{"compound": "AuCl₆Cs₂Cu", "space_group": "I4/mmm", "method": "WC", "remark": "without LO-TO splitting", "top zone-centre optical mode [1/cm]": 346}
{"compound": "Ac₂NaRuSe₆", "space_group": "Fm-3m", "method": "DFT-PBEsol", "remark": "not the ground state; without LO-TO splitting", "top zone-centre optical mode [1/cm]": 328}
{"compound": "In₅N₂P₃", "space_group": "Imm2", "method": "PET-OMat-S (machine-learned potential)", "remark": "without LO-TO splitting", "top zone-centre optical mode [1/cm]": 473}
{"compound": "ordered AlP₀.₄As₀.₂Sb₀.₄", "space_group": "Imm2", "method": "DFT-PBEsol", "remark": "without LO-TO splitting", "top zone-centre optical mode [1/cm]": 413}
{"compound": "AlCu₄Ni₂", "space_group": "R3m", "method": "PET-OMat-S (machine-learned potential)", "remark": "without LO-TO splitting", "top zone-centre optical mode [1/cm]": 346}
{"compound": "CaCoRh4P2", "space_group": "Immm", "method": "DFT-PBEsol", "remark": "without LO-TO splitting", "top zone-centre optical mode [1/cm]": 426}
{"compound": "AlNi₄U", "space_group": "F-43m", "method": "MACE-MPA-0 (machine-learned potential)", "remark": "without LO-TO splitting", "top zone-centre optical mode [1/cm]": 336}
{"compound": "CuGaLaPd", "space_group": "R3m", "method": "DFT-PBEsol", "remark": "without LO-TO splitting", "top zone-centre optical mode [1/cm]": 209}
{"compound": "LaMnP₂V", "space_group": "I-4m2", "method": "PET-OMat-S (machine-learned potential)", "remark": "without LO-TO splitting", "top zone-centre optical mode [1/cm]": 372}
{"compound": "Mo3Pd", "space_group": "Pm-3n", "method": "HISS", "remark": "without LO-TO splitting", "top zone-centre optical mode [1/cm]": 226}
{"compound": "ordered Mg₀.₅Cd₀.₂₅Zn₀.₂₅O", "space_group": "P3m1", "system": "-1.2% biaxial strain parallel to (0001)", "method": "DFT-PBEsol", "remark": "without LO-TO splitting", "top zone-centre optical mode [1/cm]": 624}
{"compound": "ZrCo2NiSi5", "space_group": "P3m1", "method": "MACE-MPA-0 (machine-learned potential)", "remark": "without LO-TO splitting", "top zone-centre optical mode [1/cm]": 366}
{"compound": "Co₂Y₃Zn", "space_group": "P4/mmm", "method": "DFT-PBEsol", "remark": "without LO-TO splitting", "top zone-centre optical mode [1/cm]": 200}
{"compound": "GeInN₂Ti₄", "space_group": "P-6m2", "method": "PET-MAD-S 1.6 (machine-learned potential)", "remark": "without LO-TO splitting", "top zone-centre optical mode [1/cm]": 565}
{"compound": "strontium superoxide", "space_group": "P2/m", "method": "DFT (LDA)", "remark": "without LO-TO splitting", "top zone-centre optical mode [1/cm]": 1367}
{"compound": "2H-germanium", "measured": "highest zone-centre phonon = 299 cm⁻¹ (4-layer polytype, powder, Raman)", "method": "DFT (r2SCAN)", "remark": "without LO-TO splitting", "top zone-centre optical mode [1/cm]": 295}
{"compound": "C40H60N2O6", "space_group": "P-1", "system": "at 4 GPa", "method": "PET-OMAD-S+D3(BJ) (machine-learned potential)", "remark": "without LO-TO splitting", "top zone-centre optical mode [1/cm]": 3157}
{"compound": "LiMgAsO4", "space_group": "I-4", "method": "hybrid DFT (HSE06)", "remark": "without LO-TO splitting", "top zone-centre optical mode [1/cm]": 854}
{"compound": "Al₃PtRu₂", "space_group": "P4/mmm", "method": "DFT-PBEsol", "remark": "without LO-TO splitting", "top zone-centre optical mode [1/cm]": 357}
{"compound": "B₈MnTi₇", "space_group": "Cm", "method": "PET-OMat-S (machine-learned potential)", "remark": "without LO-TO splitting", "top zone-centre optical mode [1/cm]": 806}
{"compound": "CGe₅Si₈", "space_group": "R3m", "method": "SevenNet-0 (machine-learned potential)", "remark": "without LO-TO splitting", "top zone-centre optical mode [1/cm]": 541}
{"compound": "Ag3Sn5", "space_group": "Pmmm", "method": "PET-MAD-S 1.6 (machine-learned potential)", "remark": "without LO-TO splitting", "top zone-centre optical mode [1/cm]": 118}
{"compound": "Mn₅V₃", "space_group": "Cmmm", "method": "MACE-MPA-0 (machine-learned potential)", "remark": "without LO-TO splitting", "top zone-centre optical mode [1/cm]": 269}
{"compound": "Al4Co5", "space_group": "I4/mmm", "method": "DFT-PBEsol", "remark": "without LO-TO splitting", "top zone-centre optical mode [1/cm]": 458}
{"compound": "AlB₄Cr₂V", "space_group": "Pmmm", "method": "hybrid DFT (HSE06)", "remark": "without LO-TO splitting", "top zone-centre optical mode [1/cm]": 916}
{"compound": "CSiTiV", "space_group": "P-3m1", "method": "HSE12s", "remark": "without LO-TO splitting", "top zone-centre optical mode [1/cm]": 702}
{"compound": "BiNSc₃", "space_group": "Pm-3m", "method": "DFT-PBEsol", "remark": "without LO-TO splitting", "top zone-centre optical mode [1/cm]": 460}
{"compound": "Ca2Ni3PdGe2P2", "space_group": "C2", "method": "PET-OMat-S (machine-learned potential)", "remark": "without LO-TO splitting", "top zone-centre optical mode [1/cm]": 321}
{"compound": "ordered Sr₀.₅Ca₀.₅As₂O₄", "space_group": "Cm", "method": "MACE-MPA-0+D3(BJ) (machine-learned potential)", "remark": "without LO-TO splitting", "top zone-centre optical mode [1/cm]": 759}
{"compound": "Fe2PtAlC", "space_group": "P4/mmm", "method": "DFT (LDA)", "remark": "doubtful; without LO-TO splitting", "top zone-centre optical mode [1/cm]": 647}
{"compound": "ordered Mg₀.₂₅Zn₀.₇₅O", "space_group": "Pm", "system": "uniaxial [001] strain of +0.75%", "method": "DFT-PBEsol", "remark": "without LO-TO splitting", "top zone-centre optical mode [1/cm]": 543}
{"compound": "Ge₃W₂", "space_group": "C2/m", "method": "PET-OMAD-S (machine-learned potential)", "remark": "without LO-TO splitting", "top zone-centre optical mode [1/cm]": 283}